Calculations on BaAlSiH (P3m1) with PET-OMAD-S (machine-learned potential) yield a volume of 20.4 Å³/atom.

As measured, unstrained ZnTe (F-43m) has a volume of 28.22 Å³/atom (diffraction). With CHGNet 0.3.0 (machine-learned potential), we obtain for cubic zinc telluride ((111) in-plane biaxial strain of +1%) a volume of 29.8 Å³/atom.

With LDA, we obtain for Sc2AlN3 (P-3m1) a volume of 9.9 Å³/atom.

Measurements on AgI (P63mc) at ambient pressure find a volume of 34.03 Å³/atom (diffraction). Calculations on beta-AgI (P63mc) (at 4 GPa) with PBE yield a volume of 32.4 Å³/atom.

In the lab, Ti (P63/mmc) shows a volume of 17.66 Å³/atom (diffraction). Calculations on α-Ti (P63/mmc) with PET-MAD-S 1.6 (machine-learned potential) yield a volume of 17.4 Å³/atom.

Calculations on TiWMoC2 (R3m) with PET-MAD-S 1.6 (machine-learned potential) yield a volume of 11.6 Å³/atom.

In experiments on AgAl (R-3m), the volume is 17.18 Å³/atom (diffraction). Calculations on AgAl (R-3m) with PBEsol yield a volume of 16.3 Å³/atom.

With PET-OMAD-S (machine-learned potential), we obtain for Y2ZnHg (Fm-3m) a volume of 23.3 Å³/atom.

With r2SCAN, we obtain for TiWCN (P4/mmm) a volume of 10.0 Å³/atom.

With PBE, we obtain for TiSiC2 (R3m) a volume of 11.9 Å³/atom.

With PBEsol, we obtain for Ga3Sb2As (I-4m2) a volume of 26.6 Å³/atom.

Measurements on unstrained CdTe (F-43m) find a volume of 34.01 Å³/atom (diffraction). With PET-OMat-S+D3(BJ) (machine-learned potential), we obtain for sphalerite-type cadmium telluride (-3% [111] uniaxial strain) a volume of 34.3 Å³/atom.